compound & space group & system & method & volume per atom [Å3/atom] & observed \\
\hline
GaAlP2 & I-42d & - & GGA-PBEsol & 20.3 & - \\
NiAu$_2$In intermetallic & P4/mmm & - & r²SCAN & 16.4 & - \\
CdBiP (cadmium bismuth phosphide) & I2$_1$2$_1$2$_1$ & - & vdW-DF3-opt2 & 27.2 & - \\
Ti$_2$Pt intermetallic & I4/mmm & - & r2SCAN+rVV10 & 15.8 & - \\
Sr$_3$Mg$_2$Cu$_2$As$_4$ (strontium magnesium copper arsenide) & P$\bar{3}$m1 & - & HISS & 23.5 & - \\
Mg2CdZn2S5 & I-4m2 & - & optB86b-vdW & 22.0 & - \\
Heusler ScCu$_2$In & - & under biaxial strain of -2% in the (001) plane & CHGNet 0.3.0 (machine-learned potential) & 16.3 & unstrained ScCu2In (Fm-3m): volume = 16.09 Å³/atom (diffraction) \\
Ca$_2$AgIn intermetallic & P4/mmm & - & GGA-PBEsol & 25.8 & - \\
TiSiC2 & P3m1 & - & PET-OMAD-S (machine-learned potential) & 11.6 & - \\
NaAlSe$_2$ (sodium aluminum selenide) & R$\bar{3}$m & - & r2SCAN+D3(BJ) & 20.4 & NaAlSe2 (C2/c): volume = 24.88 Å³/atom (diffraction) \\
Sr$_2$NF (strontium nitride fluoride) & R$\bar{3}$m & - & GGA-PBEsol & 18.4 & - \\
SrZnGa & P63/mmc & - & AM05 & 24.2 & - \\
w-boron nitride & P6$_3$mc & - & rSCAN & 5.9 & BN (F-43m): volume = 5.91 Å³/atom (diffraction) \\
KZnSb (potassium zinc antimonide) & P6$_3$/mmc & - & SevenNet-0+D3(BJ) (machine-learned potential) & 30.1 & volume = 31.24 Å³/atom (diffraction) \\
ScTa$_2$Fe$_3$ intermetallic & P4/mmm & - & r²SCAN & 14.6 & - \\
Ta$_2$GaC MAX phase & P6$_3$/mmc & under biaxial strain of +1.2% in the (0001) plane & r2SCAN+rVV10 & 14.2 & - \\
Ta$_3$Mn$_3$Ir$_3$Al$_2$Tl & Imm2 & under biaxial strain of -0.75% in the (001) plane & PET-OMat-S (machine-learned potential) & 14.8 & - \\
CaMgS$_2$ (calcium magnesium sulfide) & P4/mmm & under biaxial strain of +2.4% in the (001) plane & DFT-LDA & 20.3 & - \\
Nb$_2$Pb intermetallic & I4/mmm & - & r2SCAN-L & 20.0 & - \\
CsRbSe (cesium rubidium selenide) & F$\bar{4}$3m & - & HSE & 47.3 & - \\
K$_2$RbNbO$_4$ (potassium rubidium niobium oxide) & I$\bar{4}$ & - & MACE-MPA-0 (machine-learned potential) & 23.3 & - \\
Ti$_6$ZrMoC$_4$ (titanium zirconium molybdenum carbide) & R3m & - & HSE & 13.3 & - \\
MgTaRh$_2$ intermetallic & Fm$\bar{3}$m & - & HSE & 15.1 & - \\
TiAu$_2$ intermetallic & I4/mmm & under biaxial strain of +2.4% in the (100) plane & GGA-PBEsol & 16.6 & unstrained TiAu2 (I4/mmm): volume = 16.74 Å³/atom (diffraction) \\
ordered PtNiGe$_{0.5}$Si$_{0.5}$ & P4mm & - & r²SCAN & 13.1 & - \\
triclinic BiLi$_{2}$RbBr$_{3}$Cl$_{3}$ & No. 1 & +1% isotropic strain within the (100) plane & PET-MAD-S 1.6 (machine-learned potential) & 32.6 & - \\
B20 ruthenium monosilicide & - & -3% [001] uniaxial strain & HISS & 12.5 & - \\
Rh3Al5 & P-6m2 & - & optB86b-vdW & 14.8 & - \\
NaLiMgSe$_2$ (sodium lithium magnesium selenide) & I$\bar{4}$m2 & - & GGA-PBEsol & 22.6 & - \\
A15 Nb$_3$Sb & - & under 2 GPa pressure & DFT-LDA & 17.4 & Nb3Sb (Pm-3n) at ambient pressure: volume = 18.24 Å³/atom (diffraction) \\
Zr2Pt2GeSi & R3m & - & SevenNet-0 (machine-learned potential) & 19.6 & - \\
La2Fe2O3S2 & I4/mmm & - & mBEEF & 16.4 & - \\